Within r2SCAN, cubic Ba$_2$ZnSeO$_6$ [Fm-3m] (remark: without LO-TO splitting) is found to have a highest zone-center phonon frequency of 638 cm⁻¹.
Within PBEsol, trigonal SrMoF$_6$ [P312] (-0.8% biaxial strain in the (11-20) plane) (remark: without LO-TO splitting) is found to have a highest zone-center phonon frequency of 609 cm⁻¹.
orthorhombic MnAlSn [Pnma] (+1.6% biaxial strain in the (001) plane) was studied in r2SCAN (remark: without LO-TO splitting), where its highest zone-center phonon frequency equals 387 cm⁻¹.
Within SevenNet-0 (machine-learned potential), rhombohedral PbSnSSe [R3m] (remark: without LO-TO splitting) is found to have a highest zone-center phonon frequency of 177 cm⁻¹.
trigonal Sn$_2$GeSe$_3$ [P3m1] (+1.6% biaxial strain in the (11-20) plane) was studied in SOGGA11 (remark: doubtful: differences from other cells or methods may come from unequal k-meshes, smearings or other settings; without LO-TO splitting), where its highest zone-center phonon frequency equals 180 cm⁻¹.
As measured, YTaO4 (C2/c) has a highest zone-centre phonon of 825 cm⁻¹ (powder, Raman at room temperature). M-type yttrium tantalate was studied in MACE-MPA-0 (machine-learned potential) (remark: without LO-TO splitting), where its highest zone-center phonon frequency equals 781 cm⁻¹.
Mg2SnPbS2Se2 [Cm] (-2% uniaxial strain along [001]) was studied in r2SCAN (remark: without LO-TO splitting), where its highest zone-center phonon frequency equals 333 cm⁻¹.
Experimentally, unstrained SnS2 (P-3m1) has a highest zone-centre phonon of 339 cm⁻¹ (single crystal, room-temperature far-infrared reflectivity). berndtite (tin(IV) sulfide) [P-3m1] (+0.75% shear strain between [0001] and [11-20]) was studied in HSE06+D3 (remark: without LO-TO splitting), where its highest zone-center phonon frequency equals 354 cm⁻¹.
tetragonal AlB$_2$P$_2$As [I-4m2] was studied in PBEsol (remark: without LO-TO splitting), where its highest zone-center phonon frequency equals 694 cm⁻¹.
Within PBEsol, orthorhombic Zr$_4$CN [Cmmm] (remark: without LO-TO splitting) is found to have a highest zone-center phonon frequency of 595 cm⁻¹.
Within r2SCAN, TlInSeCl6 [I-4] (remark: without LO-TO splitting) is found to have a highest zone-center phonon frequency of 290 cm⁻¹.
Within r2SCAN+D3(BJ), monoclinic TCNE [P2$_1$/c] (at 0.5 GPa) (remark: without LO-TO splitting) is found to have a highest zone-center phonon frequency of 2336 cm⁻¹.